Calculated properties

[PBE+SOC] hexagonal InCu2 (P6/mmm), at the lattice parameters of LaCu2: calculated energy gap = 0.00 eV
[GGA-PBEsol] orthorhombic KY2CuS4 (Cmcm), -0.5% (001) biaxial strain: distance from K to its farthest first-shell neighbor = 3.171 Å, ε_zz (z normal to the (001) plane) = 0.318 %
[MACE-MPA-0 (machine-learned potential)] L12 ScIn3 (remark: without LO-TO splitting): top zone-centre optical mode = 178 cm⁻¹
[GGA-PBEsol] rhombohedral MgGeN2 (R3m), -0.75% (0001) biaxial strain: lattice constant a = 3.176 Å, c-axis lattice parameter = 16.25 Å, density ρ = 4.387 g/cm^3, ⟨d_NN⟩ = 1.870 Å, shortest Mg–neighbor distance in the first coordination shell = 1.984 Å, distance from Mg to its farthest first-shell neighbor = 2.141 Å [expt.: unstrained MgGeN2 (Pna21): density = 4.41 g/cm³ (X-ray density, X-ray powder diffraction)]
[AM05] MnFePd6 (Fm-3m) (remark: doubtful: it includes the strain energy of another functional's geometry): heat of formation = -0.14 eV per atom
[LDA] 3R-WS2 (R3m): E − E_2H = 1.49 meV per atom, arithmetic mean of the Voigt and Reuss shear moduli = 54.45 GPa, VRH-averaged elastic modulus E = 130.7 GPa, isotropic Poisson ratio (VRH) = 0.200 [expt.: WS2 (P63/mmc): Young's modulus = 302.4 GPa (monolayer)]
[PET-MAD-S 1.6 (machine-learned potential)] B2 AuY (Pm-3m): atomic volume = 23.3 A^3/atom [expt.: volume = 22.54 Å³/atom (diffraction)]
[GGA-PBEsol] φ-AgIn2 (I4/mcm), -0.8% (001) biaxial strain (remark: doubtful: the k-mesh, or the interpolation on it, may be too coarse): near-Fermi-level density of states (DOS, window half-width ≈ 0.2 eV) = 0.390 states/eV per atom
[GGA-PBE] B4 MgS: compression modulus = 56 GPa [expt.: MgS (Fm-3m): bulk modulus = 78.9 GPa (powder, high-pressure equation of state)]
[HSE06+D3(BJ)] In2AlGaSe2Te2, sheet: calculated energy gap = 2.00 eV
[PBE+D3(BJ)] triclinic ordered ZrBr2.5Cl1.5 (P1), biaxially strained by +2.4% in the (010) plane, cell otherwise fixed (remark: doubtful): CBM effective mass = 2.96 m0
[SevenNet-l3i5 (machine-learned potential)] cubic Cs2LiAlH6 (Fm-3m) (remark: without LO-TO splitting): top zone-centre optical mode = 1300 cm⁻¹
[GGA-PBE] trigonal Co3Al (P-3m1): lattice constant a = 2.593 Å, c-axis lattice parameter = 7.939 Å, density ρ = 7.322 g/cm^3, ⟨d_NN⟩ = 2.474 Å
[r²SCAN] monoclinic Ga2InBAs4 (Pm), +1.2% (001) biaxial strain: distance from B to its farthest first-shell neighbor = 2.312 Å, ε_zz (z normal to the (001) plane) = -0.657 %
[PBE+D3(BJ)] trigonal ordered GaTe0.25Se0.75 (P3m1): lattice constant a = 3.860 Å, c-axis lattice parameter = 16.04 Å, density ρ = 5.163 g/cm^3, ⟨d_NN⟩ = 2.492 Å, shortest Te–neighbor distance in the first coordination shell = 2.621 Å, distance from Te to its farthest first-shell neighbor = 2.621 Å
[GGA-PBEsol] rhombohedral LiBiO3 (R32): energy relative to the R3c ordering = 19.25 meV per atom
[r²SCAN] monoclinic Mn2P2O7 (P21/c) (remark: not the ground state): largest atomic spin magnetic moment = 4.567 μ_B
[GGA-PBEsol] LiNO3 (R-3c), +2.25% uniaxial strain along [11-20]: minimum optical phonon frequency ω_min at the Γ point (imaginary modes negative) = 124.9 cm⁻¹, mean high-frequency relative permittivity = 2.698, static refractive index n(0) averaged over directions = 1.643 [expt.: unstrained LiNO3 (trigonal, R-3c): refractive index = 1.435 (at 589 nm, least principal value)]
[MACE-MPA-0+D3(BJ) (machine-learned potential)] monoclinic LaLuO3 (C2/m): heat of formation = -3.73 eV per atom
[GGA-PBEsol] trigonal TaSiC2 (P3m1): heat of formation = 0.00 eV per atom
[SevenNet-0 (machine-learned potential)] tetragonal CdMn2O4 (I41/a) (remark: not the ground state; without LO-TO splitting): top zone-centre optical mode = 604 cm⁻¹
[LDA] Cu (remark: doubtful): arithmetic mean of the Voigt and Reuss shear moduli = 65.37 GPa, VRH-averaged elastic modulus E = 176.7 GPa, C11 = 243.5 GPa, C12 = 176.2 GPa, C44 = 101.8 GPa, isotropic Poisson ratio (VRH) = 0.352 [expt.: shear modulus = 48 GPa (polycrystal, 293 K), Young's modulus = 129.8 GPa (fcc), C11 = 168.3 GPa (fcc), C12 = 123 GPa (fcc, single crystal, 298 K), C44 = 75.4 GPa (cubic, single crystal, 298 K), Poisson's ratio = 0.36 (commercially pure)]
[HSE06@PBE] MgO: calculated energy gap = 6.89 eV [expt.: band gap = 7.8 eV (direct)]
[GFN1-xTB (tight binding)] monoclinic SnSi5Ge6 (Cm) (remark: doubtful: the gap is so narrow that the bands may be inverted): hole effective mass (harmonic mean over directions) = 0.186 m0